LiF (Fm-3m) by LAK => formation enthalpy -3.25 eV/atom [experimental value: formation enthalpy = -617 kJ/mol (298 K)]
AuHf (P4/nmm) by r2SCAN0 => average volume per atom 19.2 Å³ per atom
RbPSe6 (Pca21), on the r2SCAN+rVV10 structure by CAM-B3LYP => computed minimum direct band gap 5.33 eV
scheelite HfGeO4 by revPBE+D3 => formation enthalpy -2.54 eV/atom
alpha-quartz-type GaAsO4 (P3121) by PBE+D3 => average volume per atom 13.9 Å³ per atom [experimental value: volume = 13.63 Å³/atom (293 K, diffraction)]
Sn2Na3ClF6 (R-3c), geometry optimized with r2SCAN by QSGW => computed minimum direct band gap 7.14 eV
MAX-phase V2GeC by BLYP => average volume per atom 12.5 Å³ per atom
Mn2SiO4 (Pnma) by r2SCAN+U => formation enthalpy -2.53 eV/atom [experimental value: formation enthalpy = -413.3 kcal/mol, or -2.56 eV/atom (tephroite, 298 K)]
Fe2BaSe3 (Pnma) by DFT (r2SCAN) (remark: in its own antiferromagnetic order) => magnetic moment per atom 0.00 μB/atom
NiLaO2 (P4/mmm) by r2SCAN+U => isotropic shear modulus 72.0 GPa, polycrystalline Young's modulus E 187 GPa, Poisson coefficient ν in the isotropic approximation 0.299, elastic modulus C11 319 GPa, elastic modulus C12 135 GPa, elastic modulus C13 64.7 GPa
fcc Ca (Fm-3m) by r2SCANh => Debye temperature 242 K [experimental value: Debye temperature = 230 K (compiled low-temperature limit)]
fluorite-type YH2 by PBE0 => formation enthalpy -0.78 eV/atom [experimental value: formation enthalpy = -226 kJ/mol]
rock-salt SrO (Fm-3m) by DFT (LDA) (remark: without LO-TO splitting) => top zone-centre optical mode 216 cm^-1 [experimental value: highest zone-centre phonon = 224.2 cm⁻¹ (TO mode)]
C11b CuHf2 by DFT (PBE) => unit cell dimension a 3.180 Å, c-axis lattice parameter 11.172 Å [experimental value: a = 3.164, c = 11.153 Å (C11b)]
AgTlCs2Br6 (Fm-3m) by DFT (PBEsol) => average volume per atom 33.3 Å³ per atom
1T-ZrS2 (P-3m1) by hybrid DFT (HSE06) => top Γ-point phonon frequency ν_max with the long-range dipole-dipole (LO-TO) correction 357 cm^-1